DFT results

- Be₅ZnO₆ (space group Cm): DFT (LDA) (remark: doubtful) mh* (harmonic average over directions) 1.916 m₀
- ordered WS₁.₅Te₀.₅ (space group Pmn2₁): r²SCAN+D3(BJ) mh* (harmonic average over directions) 0.824 m₀
- NiFe (space group Pmmn), biaxial ε∥ = +2%, (001) plane: LDA (VWN) density of electronic states g(E) within roughly 0.2 eV on either side of the Fermi level 0.996 states/eV per atom, average Fermi velocity 2.607 10⁵ m/s, spin polarisation near the Fermi level -49.80 %, maximum local spin moment 2.489 Bohr magnetons [measured: unstrained Fe0.5Ni0.5 (alloy, Fm-3m): ordered moment 2.6 μB (for Fe, neutron diffraction and magnetometry)]
- O3-type NaCrS₂, biaxial ε∥ = -3%, (0001) plane: DFT-PBEsol lowest zone-centre optic mode frequency (negative when imaginary) 143.8 cm⁻¹
- rock-salt MgS, biaxial ε∥ = -1.5%, (001) plane: BLYP+D3 strain energy 4.264 meV atom⁻¹, mean in-plane normal stress in the tension-positive convention -2.548 GPa
- Al2B3N3P2 (space group Cm): DFT-PBE mean atomic volume 10.2 Å^3/atom
- alpha-cristobalite GeO₂ (space group P4₁2₁2), uniaxial strain ε = +0.5% along [110]: DFT-PBEsol (remark: without LO-TO splitting) top zone-centre optical mode 908 cm⁻¹ [measured: unstrained GeO2 (rutile, P42/mnm): highest zone-centre phonon 870 cm⁻¹ (single crystal, nonpolarized backscattering Raman)]
- Mn₆IrPd (space group P6̄m2), uniaxial strain ε = +1.6% along [0001]: DFT-PBE density of electronic states g(E) within roughly 0.2 eV on either side of the Fermi level 0.812 states/eV per atom, strain energy 4.309 meV atom⁻¹, uniaxial stress (tension positive) 7.106 GPa